DFT results

Formula & Space group & Case & Functional & Remark & Result & lab value \\
\hline
CuAu-ordered Ga2SbAs & P-4m2, tetragonal & ε_biax = +1.6% in the (100) plane & AM05 & - & E_strained − E_unstrained 4.751 meV per atom; average in-plane normal stress (+ tensile, − compressive) 1.887 GPa & - \\
tetragonal TiRuO4 & P-421m, tetragonal & ε_biax = -1% in the (100) plane & DFT (PBEsol) & - & calculated energy gap 0.00 eV & - \\
monoclinic InGaAl2As2Sb2 & C2, monoclinic & - & SevenNet-l3i5 (machine-learned potential) & - & formation energy -0.25 eV/atom & - \\
SiC & R-3m & - & DFT-LDA & - & mean atomic volume 10.8 Å3/atom & SiC (27-layer polytype, R3m): volume 10.34 Å³/atom (diffraction) \\
Ge3Sn3N8 & R-3m & - & DFT (PBEsol) & - & calculated energy gap 0.51 eV & - \\
cubic InF3 & Pm-3m, cubic & ε_biax = -3.6% in the (001) plane & DFT (PBEsol) & doubtful & harmonic average of the effective mass of holes over crystal directions 0.844 m₀ & - \\
hexagonal CaCo6Ge3Si3 & P-6m2, hexagonal & 3 GPa & DFT (PBE) & - & mean atomic volume 12.7 Å3/atom & - \\
L12 Ni3Pt & - & - & r2SCAN meta-GGA & - & density of states within about 0.2 eV of the Fermi energy 1.248 states/eV per atom; spin polarization ratio near the Fermi energy -76.81 %; isotropic shear modulus μ (Hill approximation) 90.52 GPa; isotropic Young's modulus in the Voigt–Reuss–Hill (VRH) scheme 239.7 GPa; C11 324.6 GPa; C12 177.8 GPa & - \\
CrSBr & - & two-dimensional crystal & PBEsol+U & - & maximum atom-resolved spin moment 3.041 μ_B & - \\
hexagonal Sc3Al & P63/mmc, hexagonal & - & DFT (PBE) & - & density of states within about 0.2 eV of the Fermi energy 1.559 states/eV per atom & - \\
rhombohedral Mg3Al2S6 & R3, rhombohedral & - & SevenNet-l3i5 (machine-learned potential) & - & minimum optical phonon frequency ω_min at the Γ point (imaginary modes negative) 79.28 cm-1 & - \\
Rb2TeF6 & Fm-3m & - & DFT (PBE) & - & calculated energy gap 4.10 eV & - \\
rhombohedral ScInO3 & R-3, rhombohedral & - & r2SCAN meta-GGA & - & calculated direct band gap 3.720 eV & - \\
B2 FeSi & - & - & DFT (PBEsol) & - & B0 257 GPa & bulk modulus 225 GPa (powder, experimental equation of state to 67 GPa) \\
gamma-Fe & - & - & DFT (PBE) & not the ground state & C12 148.1 GPa; C44 182.0 GPa; maximum atom-resolved spin moment 1.039 μ_B & C12 122 GPa (fcc, 1428 K), C44 77 GPa (γ (fcc), single crystal, 1428 K, adiabatic, approximate), ordered moment 0.7 μB (γ (fcc), for Fe, approximate, metastable γ-Fe at low temperature) \\
trigonal ScInAl2N4 & P3m1, trigonal & ε_biax = -2% in the (10-10) plane & DFT (PBEsol) & - & length of lattice vector c 10.42 Å; density 4.548 g/cm³; average nearest-neighbor distance 1.948 Å; shortest In–neighbor distance in the first coordination shell 2.076 Å; largest In–ligand distance in the first coordination shell 2.184 Å; relative change in the (10-10) interplanar spacing 1.792 % & - \\
orthorhombic CdCrO3 & Pnma, orthorhombic & - & r2SCAN meta-GGA & - & maximum atom-resolved spin moment 2.010 μ_B & - \\
tetragonal SnCdO2 & P4mm, tetragonal & - & PBE+D3(BJ) & - & density 6.412 g/cm³; average nearest-neighbor distance 2.217 Å; unit-cell edge length a 3.960 Å; length of lattice vector c 4.345 Å; ⟨dNN⟩ (Cd site, 4-fold coordination) 2.231 Å & - \\
YGa2N3 & Cm & at 7.5 GPa & DFT (PBEsol) & - & mean atomic volume 12.7 Å3/atom & - \\
hexagonal Ti3Mo3SiGe2 & P-62m, hexagonal & - & revPBE & - & density of states at the Fermi level 0.873 states/eV per atom & - \\
trigonal AlAsO4 & P3121, trigonal & uniaxially strained by +1.6% along [0001] & DFT (PBE) & - & unit-cell edge length a 5.120 Å; length of lattice vector c 11.67 Å; density 3.120 g/cm³; average nearest-neighbor distance 1.725 Å; shortest As–neighbor distance in the first coordination shell 1.715 Å; largest As–ligand distance in the first coordination shell 1.719 Å & unstrained AlAsO4 (alarsite, P3121): density 3.32 g/cm³; unstrained AlAsO4 (quartz type (C8), P3121): a = 5.04 Å \\
trigonal MgZnSe2 & P3m1, trigonal & - & DFT (PBE) & - & mean atomic volume 25.3 Å3/atom & - \\
tetragonal KLaRu2O6 & P4/mmm, tetragonal & +2.4% uniaxial deformation along [001], cell otherwise fixed & DFT (PBE) & doubtful & net spin moment 0.23 μB per atom & - \\
orthorhombic KScHf2O6 & Amm2, orthorhombic & - & r2SCAN meta-GGA & - & mean atomic volume 13.6 Å3/atom & - \\